Simulation summary

rVV10 gives TiSnSe$_{4}$ in C2/m (-1.2% biaxial strain in the (100) plane) a lattice constant a of 13.78 Å, a lattice constant b of 3.689 Å, a lattice constant c of 6.695 Å, a density of 5.376 g/cm³, a mean distance to the nearest neighbour of 2.632 Å and a shortest distance from Sn to its first shell of neighbours of 2.752 Å.

PBEsol gives BaCaGa in I4mm (remark: without LO-TO splitting) a highest zone-center phonon of 149 cm⁻¹.

PBEsol predicts that Cd$_{3}$Hg$_{2}$STe$_{4}$ in R3m (remark: without LO-TO splitting) has a highest zone-center phonon of 242 cm⁻¹.

MACE-MPA-0 (machine-learned potential) predicts that barium triselenide (BaSe$_{3}$) in P$\bar{4}$2$_{1}$m has a volume of 29.5 Å³ per atom. In the lab, it shows a volume of 28.15 Å³/atom (diffraction).

PET-OMAD-S (machine-learned potential) gives PdCu$_{2}$Al in P4/mmm a bulk modulus of 153 GPa.

HSE06 gives rhombohedral LaFeO3 in R-3c (-2.4% biaxial strain in the (0001) plane) a magnetic moment of 1.00 μB per atom. Experimentally, unstrained LaFeO3 (orthorhombic perovskite, Pnma) has a saturation moment per atom of 0.0088 μB (single crystal, in a saturating field, weak ferromagnetic moment of canted antiferromagnet).

PET-OMat-S (machine-learned potential) gives NbMo$_{4}$ in R$\bar{3}$m an elastic constant C44 of 113.6 GPa, a Poisson's ratio (Hill average) of 0.319, a longitudinal speed of sound in a polycrystal of 6.101 km/s, a transverse speed of sound in a polycrystal of 3.149 km/s and an elastic Debye temperature of 414.5 K. Experiment gives Nb0.2Mo0.8 (alloy, bcc, Im-3m) a Debye temperature of 461 K (calorimetric).

PET-OMAD-S (machine-learned potential) gives CsRb$_{2}$I$_{3}$ in P$\bar{3}$m1 a shear modulus (Hill average) of 4.46 GPa, a Young's modulus (Hill average) of 11.61 GPa, an elastic constant C11 of 15.35 GPa, an elastic constant C12 of 5.40 GPa, an elastic constant C13 of 8.25 GPa and an elastic constant C33 of 13.07 GPa.